When ZrRu (Pm-3m) is measured, the volume is 17.16 Å³/atom (diffraction). B2 ZrRu [Pm-3m] was studied in PBE, where its volume equals 17.4 Å³/atom. ordered Zn0.5Cd0.5SiO3 [Cm] (-1.5% biaxial strain in the (010) plane) was studied in PBEsol, where its volume equals 9.4 Å³/atom.